Computed values

| Crystal | Space group | Case | Theory | Remark | Result | measured |
|---|---|---|---|---|---|---|
| ordered In0.6Al0.4Sb | R3m, rhombohedral | Ga-on-Al substitution (Ga_Al) (site 2 of 2), 1 in 8 | r2SCAN meta-GGA | - | calculated largest gap near E_F 0.512 eV; calculated HOMO-LUMO gap 0.512 eV | - |
| Zn5MgS2Se4 | Cm, monoclinic | neutral Mg-on-Zn antisite defect (Mg_Zn) (site 5 of 5), 24-atom cell | OFR2 | - | calculated largest gap near E_F 1.831 eV; calculated HOMO-LUMO gap 1.831 eV | - |
| chalcopyrite MgSiP2 | I-42d | - | DFT-LDA | - | calculated largest gap near E_F 1.204 eV; calculated HOMO-LUMO gap 1.204 eV | band gap 2.34 eV (chalcopyrite, UV-vis-NIR transmittance) |
| Hg3Tl2Se4 | C2/c, monoclinic | - | HSE06 hybrid DFT | - | calculated largest gap near E_F 2.032 eV; calculated HOMO-LUMO gap 2.032 eV | optical gap 1.57 eV (at an unstated temperature) |
| In2Ga6P7As | R3m | B substituting for Ga (site 6 of 6), 1 in 18 | B1WC | - | calculated largest gap near E_F 1.426 eV; calculated HOMO-LUMO gap 1.426 eV | - |
| Ga6InP7 | P1, triclinic | Ge-on-Ga substitution (Ge_Ga) (site 2 of 3), 1 in 12 | HSE06 hybrid DFT | - | calculated largest gap near E_F 1.792 eV; calculated HOMO-LUMO gap 0.000 eV | - |
| chalcopyrite AlAgS2 | I-42d, tetragonal | Hg-on-Ag substitution (Hg_Ag), 1 in 8 | HSE06 hybrid DFT | - | calculated largest gap near E_F 2.072 eV; calculated HOMO-LUMO gap 0.000 eV | undoped AlAgS2 (chalcopyrite, I-42d): band gap 3.13 eV |
| M'-YTaO4 | P2/c | - | PBEsol0 | - | calculated largest gap near E_F 6.484 eV; calculated HOMO-LUMO gap 6.484 eV | optical gap 5.1 eV (at an unstated temperature, from absorption and luminescence, on a powder) |
| tetragonal SiS2 | - | Fe-on-Si substitution (Fe_Si), 25% Fe | LAK | doubtful: it relaxed to a cell whose proportions differ from the given one's by over 8% | calculated largest gap near E_F 1.955 eV; calculated HOMO-LUMO gap 0.000 eV | - |
| ordered Ta0.5Nb0.5VO5 | P1, triclinic | neutral O vacancy (Vac_O) (site 7 of 10), 28-atom cell | DSH | - | calculated largest gap near E_F 4.202 eV; calculated HOMO-LUMO gap 4.202 eV; total spin moment per cell 2 Bohr magnetons; largest atomic spin magnetic moment 0.850 Bohr magnetons | - |
| HfGeO4 | Cmmm | - | HSE06@PBE | - | calculated largest gap near E_F 3.436 eV; calculated HOMO-LUMO gap 3.436 eV | - |
| WBa2O5 | Pnma, orthorhombic | Pb-on-W substitution (Pb_W), 1 in 4 | HSE06 hybrid DFT | - | calculated largest gap near E_F 3.109 eV; calculated HOMO-LUMO gap 3.109 eV | undoped WBa2O5 (Pnma): band gap 3.9 eV (powder, UV-vis diffuse reflectance) |
| TlAlI4 | P21/c | - | HSE06 hybrid DFT | - | calculated largest gap near E_F 4.430 eV; calculated HOMO-LUMO gap 4.430 eV | - |
| Bi4Si3O12 | I-43d, cubic | Be-on-Si substitution (Be_Si), 1 in 6 | r2SCAN meta-GGA | - | calculated largest gap near E_F 4.266 eV; calculated HOMO-LUMO gap 0.000 eV | undoped Bi4Si3O12 (I-43d): optical gap 4.35 eV (single crystal, transmission cut-off wavelength) |
| SbSI | C2/m | Te substituting for I, 1 in 12 | HSE06+D3(BJ) | - | calculated largest gap near E_F 1.055 eV; total spin moment per cell 1 Bohr magnetons; largest atomic spin magnetic moment 0.550 Bohr magnetons | undoped SbSI (phase not stated): band gap 2.0 eV (approximate value) |
| ScCuSnS3 | P21/m | neutral He interstitial, 36-atom cell | RS-DDH | doubtful: the cells may differ in a second way, such as a distortion that only some of them made, so their differences needn't come from the stated change | calculated largest gap near E_F 1.703 eV; calculated HOMO-LUMO gap 1.703 eV | - |
| Ga7Te10 | R32, rhombohedral | Pb-on-Te substitution (Pb_Te) (site 1 of 5), 1 in 20 | DSH | doubtful | calculated largest gap near E_F 0.809 eV; calculated HOMO-LUMO gap 0.809 eV | - |
| La3SeO3 | R-3, rhombohedral | - | SCAN0 | - | calculated largest gap near E_F 2.849 eV; calculated HOMO-LUMO gap 1.462 eV | - |
| MgGeP2 | I-42d | - | r2SCAN meta-GGA | - | calculated largest gap near E_F 1.728 eV; calculated HOMO-LUMO gap 1.728 eV | MgGeP2 (sphalerite, F-43m): band gap 2.0 eV |
| NbAgCs2S4 | P-1, triclinic | Cd-on-Ag substitution (Cd_Ag), 1 in 4 | DD-PBE0 | - | calculated largest gap near E_F 1.961 eV; total spin moment per cell 1 Bohr magnetons; largest atomic spin magnetic moment 0.682 Bohr magnetons | - |
| ThRaN2 | P6_3/mmc, hexagonal | - | DD-RSH-CAM | - | calculated largest gap near E_F 1.337 eV; calculated HOMO-LUMO gap 1.337 eV | - |
| wolframite-type MgMoO4 | P2/c | - | M05 | - | calculated largest gap near E_F 4.879 eV; calculated HOMO-LUMO gap 4.879 eV | MgMoO4 (C2/m): optical gap 4.97 eV (the energy at which the edge's Urbach tails converge, from 100 to 500 K, by optical absorption, on a single crystal) |
| SrNiTeO6 | P312 | neutral O vacancy, 27-atom cell | HSE06 hybrid DFT | - | calculated largest gap near E_F 2.640 eV; calculated HOMO-LUMO gap 2.640 eV; total spin moment per cell 2 Bohr magnetons; largest atomic spin magnetic moment 0.883 Bohr magnetons | - |
| Ba2HgO2Br2 | C2/m | - | WC | - | calculated largest gap near E_F 3.296 eV; calculated HOMO-LUMO gap 3.296 eV | - |